Formula & Symmetry & System & Method & Atomic volume [Å3/atom] & expt. \\
\hline
monoclinic Zn$_3$V$_2$TeO$_{10}$ & P2$_1$/c & - & DFT (r2SCAN) & 13.6 & - \\
GeNi$_2$PTb & I4mm, No. 107 & - & DFT (r2SCAN) & 14.9 & - \\
tetragonal AgCuCdSiTe$_4$ & I$\bar{4}$ & - & HSE06+D3 & 28.3 & - \\
monoclinic AgHg$_2$InSe$_4$ & Cm & - & r²SCAN+rVV10 & 28.1 & - \\
Sc2GeTe4 & C2/m & - & hybrid DFT (HSE06) & 29.9 & - \\
ecandrewsite (ZnTiO$_3$) & - & - & hybrid DFT (HSE06) & 10.3 & - \\
Si3As4 & P-43m & - & DFT (r2SCAN) & 21.6 & - \\
double perovskite La$_2$NiTiO$_6$ & - & - & r²SCAN+U & 12.2 & - \\
YCuSn & P63mc & - & DFT (r2SCAN) & 21.5 & - \\
tetragonal Mo$_2$Pd$_3$ & I4/mmm & - & DFT (r2SCAN) & 15.0 & - \\
monoclinic NbO$_2$F & Cc & - & r²SCAN+rVV10 & 13.8 & - \\
cubic Ta$_3$Cd$_2$N & P4$_1$32 & - & DFT (r2SCAN) & 15.5 & - \\
trigonal PdTeSe & P3m1 & - & optB86b-vdW & 22.1 & - \\
CaIrO3-type Al$_2$O$_3$ & - & - & r²SCAN+rVV10 & 8.1 & Al2O3 (R-3c): volume 8.50 Å³/atom (diffraction) \\
Ne63Cl & Fm-3m & - & rev-vdW-DF2 & 22.5 & - \\
rhombohedral Cu$_2$MgSn$_3$S$_8$ & R$\bar{3}$m & no spin & DFT (r2SCAN) & 20.3 & - \\